According to DFT (PBEsol), monoclinic W2Ta2Ge3Si5 (Pm) (+3.6% uniaxial strain along [001]) has a volume of 15 A^3/atom.

According to PET-OMAD-S+D3(BJ) (machine-learned potential), orthorhombic HfSiO4 (Cmmm) has a volume of 10 A^3/atom. Experiment gives HfSiO4 (I41/amd) a volume of 10.73 Å³/atom (diffraction).

According to rev-vdW-DF2, Sn2OF2 (C2/m) (+0.5% biaxial strain in the (001) plane) has a volume of 19 A^3/atom. Experiment gives unstrained Sn2OF2 (C2/m) a volume of 18.87 Å³/atom (diffraction).

At the DFT (PBEsol) level, Ag2In (P63/mmc) shows a volume of 18 A^3/atom.

According to DFT (PBEsol), trigonal Mg6S4TeSe (P3) (-1.2% biaxial strain in the (0001) plane) has a volume of 24 A^3/atom.

At the DFT (PBE) level, tetragonal Cu6AgCo (P4/mmm) (-3% biaxial strain in the (001) plane) shows a volume of 12 A^3/atom.

According to PET-OMat-S (machine-learned potential), orthorhombic CuAg2Co (Pmm2) (-3% biaxial strain in the (001) plane) has a volume of 15 A^3/atom.

At the DFT (PBEsol) level, trigonal MoNbN2 (P-3m1) (+1% biaxial strain in the (0001) plane) shows a volume of 10 A^3/atom.

According to PET-OMAD-S (machine-learned potential), rocksalt GaN (Fm-3m) has a volume of 9 A^3/atom. Measurements on GaN (P63mc) find a volume of 11.52 Å³/atom (diffraction).

At the DFT (PBEsol) level, cubic TlCsBr3 (Fm-3m) shows a volume of 38 A^3/atom.

According to DFT (LDA), Cu has a volume of 11 A^3/atom. In experiments on it, the volume is 11.81 Å³/atom (diffraction).

According to LAK, tetragonal Sn2AuCu2Pd (I4mm) has a volume of 19 A^3/atom.